Computed values

Task: estimate the r2SCAN+D3(BJ) result for In2Te5(I) (Cc).
Answer: lattice parameter a 4.345 Å, unit-cell parameter b 16.64 Å, unit cell dimension c 13.65 Å and lattice parameter β (conventional cell) 91.31 degrees
When In2Te5 (Cc) is measured, a = 4.39, b = 16.39, c = 13.52 Å (on the paper's own axes).